First-principles data

formula; space group; system; theory; remark; result; experiment
TaSiC2; P3m1; -; GGA-PBEsol; -; electronic density of states near the Fermi level (within about 0.4 eV) 0.333 states/eV per atom; -
C24H56BiI9N4; P-1; -; HSE06 hybrid DFT; doubtful: the cell may not be fully relaxed; "lattice constant a 8.773 Å; unit cell dimension c 14.54 Å"; a = 8.535, b = 10.204, c = 14.076 Å (290 K, X-ray diffraction, on the paper's own axes)
ordered GaP0.25As0.25Sb0.5; Amm2; -; WC; -; atomic volume 25.3 Å3/atom; -
CBr3F3Ge; C2/m; -; r2SCAN+D3(BJ)-ATM; -; hole eff. mass (directional harmonic avg.) 2.009 m0; -
CaOsN3; Cmcm; -; DFT-LDA; -; electronic density of states near the Fermi level (within about 0.2 eV) 0.435 states/eV per atom; -
CoAu5In2; Pmm2; -; r2SCAN meta-GGA; -; formation energy from the elements -0.03 eV per atom; -
MgSc2O; R-3m; -; GGA-PBEsol; -; bulk elastic modulus 81 GPa; -
Cu2GeTe3; Imm2; uniaxial strain ∥ [001]: +0.5%; r2SCAN meta-GGA; -; electronic density of states near the Fermi level (within about 0.2 eV) 0.153 states/eV per atom; -
ScOBr; Pmmn; -; DFT-LDA; doubtful; CBM effective mass 1.44 m0; -
Ag2Ni3TaO8; R-3m; -; PBE+U; -; atomic volume 12.2 Å3/atom; -
ordered Sn0.25Ge0.75; P-4m2; -; PET-OMat-S (machine-learned potential); -; atomic volume 27.0 Å3/atom; -
ordered ScBiTe0.5Se0.5; P4mm; -; MS1; doubtful: it includes the strain energy of another functional's geometry; formation energy from the elements -0.87 eV per atom; -
Sr3FeBi2O9; P-3m1; -; PBEsol+DMFT; -; "largest local d moment surviving at long times in the paramagnet 4.432 μB; highest instantaneous on-site magnetic moment of the d electrons 4.500 μB"; -
sudovikovite (PtSe2); -; +3.6% shear deformation between [1-100] and [11-20]; rev-vdW-DF2; -; "electronic density of states near the Fermi level (within about 0.2 eV) 0.279 states/eV per atom; ⟨vF⟩ 4.319 10⁵ m/s; E_strained − E_unstrained 4.823 meV/atom; shearing stress 2.108 GPa"; -
AlFe2Si; Fm-3m; -; OFR2; -; atomic volume 10.6 Å3/atom; -
Ti2CoAl5; C2/m; -; PET-OMat-S (machine-learned potential); without LO-TO splitting; ω_max(Γ) 389 1/cm; -
CdI2-type VTe2; -; +3% (0001) biaxial strain; PBEsol+DMFT; -; "largest local d moment surviving at long times in the paramagnet 1.158 μB; highest instantaneous on-site magnetic moment of the d electrons 2.185 μB; quasi-particle mass in units of the bare band mass 2.158"; -
rutile SnO2; P42/mnm; -; RPA@r2SCAN; -; ΔE relative to Fd-3m -272.9 meV/atom; -
PuSi3; Pm-3m; -; GGA-PBEsol; not the ground state; "elastic stiffness constant C44 92.98 GPa; maximum site-projected spin moment 4.089 μB; VRH Poisson's ratio 0.183; aggregate compressional wave velocity VP 5.169 km/s; polycrystalline transverse sound velocity 3.219 km/s; Debye temperature from elastic constants 420.5 K"; -
MgTaRu2; Fm-3m; -; r2SCAN meta-GGA; -; calculated energy gap 0.00 eV; -
Sr3MgFe2O9; P-3m1; -3% (0001) biaxial strain; MACE-MPA-0 (machine-learned potential); -; "E_strained − E_unstrained 16.99 meV/atom; mean in-plane normal stress in the tension-positive convention -7.729 GPa"; -
zinc-blende AlAs; F-43m; -3% biaxial strain in the (001) plane; GW (G0W0@PBE); -; calculated minimum vertical band gap 2.833 eV; unstrained AlAs (zincblende, F-43m): smallest direct gap = 3.03 eV (300 K, excitonic gap, photoluminescence)
Sc3In2Al2N7; R3m; -; HSE06 hybrid DFT; -; calculated energy gap 2.04 eV; -
HgZnSeTe; R3m; -; PET-OMat-S (machine-learned potential); -; "polycrystalline shear modulus in the Voigt-Reuss-Hill approximation 17.72 GPa; polycrystalline Young's modulus (Hill) 46.51 GPa; elastic stiffness constant C11 68.13 GPa; elastic stiffness constant C12 28.40 GPa; elastic stiffness constant C13 24.98 GPa; elastic stiffness constant C33 78.50 GPa"; -